PBE gives neutral V$_{Ge}$ in germanium (Ge) (supercell size: 32 atoms, reference: pure elements) (remark: doubtful) an E$_{f}$ of 2.59 eV. Experimentally, Ge (Fd-3m) has a vacancy formation energy of 2.01 eV (from quenched-in thermal acceptors, quenching and annealing).
PBE+rVV10L predicts that C49 zirconium disilicide has a density of electronic states g(E) within roughly 0.2 eV on either side of the Fermi level of 0.218 states/eV per atom.
PBE gives a neutral Rb vacancy (8-fold site) in Rb3TaO8 (space group I-42m) (24-atom cell, from the pure elements) (remark: doubtful: it includes the strain energy of another functional's geometry) an E$_{f}$ of 3.54 eV.
WC gives rocksalt aluminium nitride a calculated min. direct gap of 5.663 eV. Experiment gives AlN (F-43m) a smallest direct gap of 5.93 eV (film, spectroscopic ellipsometry).
PBEsol predicts that neutral V$_{Zr}$ in HfZrN (space group Pmn2$_{1}$, no. 31) (24-site supercell) has a density of electronic states g(E) within roughly 0.4 eV on either side of the Fermi level of 0.569 states/eV per atom.
PBEsol predicts that a Ge$_{5}$C(100) slab (space group I$\bar{4}$m2, no. 119) (H-terminated 5.6 Å slab) has a calculated band gap E$_{g}$ of 0.17 eV.
HSE06 gives a 2D sheet of rhombohedral bismuth triselenide (space group R$\bar{3}$m, no. 166) (N = 2 layers) a calculated band gap E$_{g}$ of 0.92 eV. In experiments on Bi2Se3 (tetradymite-type, 2 quintuple layers, R-3m), the optical gap is 0.8 eV (few layers, film, 2 layers, optical absorption).
PBE+D3 gives a Rb$_{2}$Se$_{3}$(110) slab (space group Cmc2$_{1}$, no. 36) (d$_{slab}$ = 12.5 Å) a calculated band gap E$_{g}$ of 0.98 eV.
PET-OMat-S (machine-learned potential) gives the (001) surface of Co3Se4 (space group C2/m) (5.4 Å film) a surface energy σ of 0.69 J/m^2.
PBEsol+D3(BJ) predicts that rocksalt calcium monotelluride (space group Fm$\bar{3}$m, no. 225) has a calculated min. direct gap of 2.491 eV.
PBEsol gives Ti$_{Nb}$ in yttrium orthoniobate (YNbO$_{4}$) (space group P2/c, no. 13) (substitution level 1/4) a cell parameter a of 5.059 angstrom, a lattice parameter b of 5.379 angstrom, a unit cell dimension c of 5.283 angstrom, a mean dopant–neighbour distance over the 4 closest atoms of 1.880 angstrom and a relative change in volume per atom of -0.776 %.
PET-OMat-S+D3(BJ) (machine-learned potential) predicts that a neutral Sb vacancy in Y4Bi3Sb (space group Pm-3m) (32-atom cell, from the pure elements) has an E$_{f}$ of 3.54 eV.
PET-OMat-S (machine-learned potential) predicts that Bi$_{Ge}$ (site 2 of 2) in ordered Ge$_{2.5}$Si$_{0.5}$N$_{4}$ (space group I$\bar{4}$, no. 82) (substitution level 1/10) has an energy of substitution of 4.41 eV.
PBEsol gives chalcopyrite CuInSe2 (space group I-42d) a cell parameter a of 5.769 angstrom and a unit cell dimension c of 11.58 angstrom. In the lab, it shows a = 5.782 Å (chalcopyrite).
PBE+D3(BJ) predicts that B1 cadmium(II) telluride has a density of electronic states g(E) within roughly 0.4 eV on either side of the Fermi level of 0.367 states/eV per atom.
PBE gives an ordered MgS$_{0.5}$Te$_{0.5}$(010) slab (space group Cm, no. 8) (d$_{slab}$ = 4.3 Å) a calculated min. direct gap of 3.016 eV.
PET-OMAD-S (machine-learned potential) gives CaCu2Pt3 (space group Cmmm) a G$_{H}$ of 60.97 GPa, an isotropic Young's modulus in the Voigt–Reuss–Hill (VRH) scheme of 160.5 GPa, a highest zone-center phonon frequency of the computed cell of 260.9 cm-1, a mixing enthalpy with respect to P6/mmm CaCu$_{5}$ and P6/mmm CaPt$_{5}$ of -98.86 meV atom⁻¹, a ν (Hill average) of 0.316 and a longitudinal wave velocity of the polycrystalline aggregate of 4.218 km/s.
LDA predicts that Fe$_{Co}$ in CoNiF$_{4}$ (space group Cmmm, no. 65) (substitution level 1/4) has a density of electronic states g(E) within roughly 0.4 eV on either side of the Fermi level of 0.863 states/eV per atom, a spin polarization ratio near the Fermi energy of -48.59 %, a net spin magnetic moment per cell of 5.571 μB and a maximum local spin moment of 3.753 μB.
PBEsol predicts that Cs2O6BrCl (space group Cm) has a formation energy from the elements of -0.83 eV atom⁻¹.
PBE predicts that EuAg$_{4}$Sb$_{2}$ (space group R$\bar{3}$m, no. 166) has a maximum local spin moment of 6.564 μB.
HSE06 gives the (11-20) surface of CuPt-ordered InGaAs2 (space group R3m) (12.5 Å film) a calculated band gap E$_{g}$ of 1.40 eV. In experiments on bulk Ga0.5In0.5As (alloy, F-43m), the band gap is 0.81 eV.
PBE gives a Na$_{2}$LiCo$_{3}$O$_{6}$(100) slab (space group C2/m, no. 12) (d$_{slab}$ = 12.6 Å) a surface energy σ of 0.69 J/m^2.
r²SCAN predicts that ScAlIn2O6 (space group R3) (remark: doubtful: it includes the strain energy of another functional's geometry) has a mixing enthalpy with respect to R3 ScIn$_{3}$O$_{6}$ and R3 ScAl$_{3}$O$_{6}$ of 33.91 meV atom⁻¹.
PBE gives CsGaTeS (space group Cc, no. 9) a ρ of 3.859 g cm⁻³, an average nearest-neighbor distance of 2.709 angstrom, a cell parameter a of 8.788 angstrom, a lattice parameter b of 12.46 angstrom, a unit cell dimension c of 6.418 angstrom and a conventional unit cell angle β of 117.5 °.
rev-vdW-DF2 predicts that an InBNSb(11$\bar{2}$0) slab (space group P3m1, no. 156) (d$_{slab}$ = 5.4 Å) has a surface energy σ of 0.47 J/m^2.
HSE06@PBE predicts that an ordered Ge$_{0.5}$Si$_{0.5}$O$_{2}$(100) slab (space group Cmmm, no. 65) (d$_{slab}$ = 6.1 Å) has a valence band maximum below the vacuum level of 9.58 eV.
MACE-MPA-0 (machine-learned potential) gives a neutral Mn interstitial in MnTe (space group P-3m1) (36-atom cell, Mn-rich) an E$_{f}$ of 1.09 eV.
PBEsol gives a slab model of the (001) surface of TiGeSi (roughly 9 angstroms thick, using the ordered phase's crystallographic axes, outermost germanium atoms replaced by palladium) an electron work function of 4.32 eV.
PBE0 gives a SnSi$_{2}$(101) slab (space group I4$_{1}$/amd, no. 141) (H-terminated 12.0 Å slab) a CBM depth below vacuum of 3.17 eV.
vdW-DF gives a MnCo$_{3}$(110) slab (space group Pmmm, no. 47) (d$_{slab}$ = 6.1 Å) a calculated band gap E$_{g}$ of 0.00 eV.
PBE gives an YPbPSe(110) slab (space group P4/mmm, no. 123) (d$_{slab}$ = 11.8 Å) an average nearest-neighbor distance of 2.843 angstrom, a z$_{max}$ − z$_{min}$ of the slab's atomic positions of 9.291 angstrom and a shortest interatomic distance of 2.693 angstrom.
PBE predicts that Ge$_{P}$ in BaAl$_{2}$P$_{2}$ (space group P6$_{3}$/mmc, no. 194) (doped with 25% germanium) (remark: doubtful) has a unit cell dimension c of 17.93 angstrom.